Bi5O7(NO3) (P21/c): theory against experiment

Volume. Experiment gives 16.52 Å³/atom (210 K, diffraction). Calculations give 16.65 Å³/atom with r2SCAN.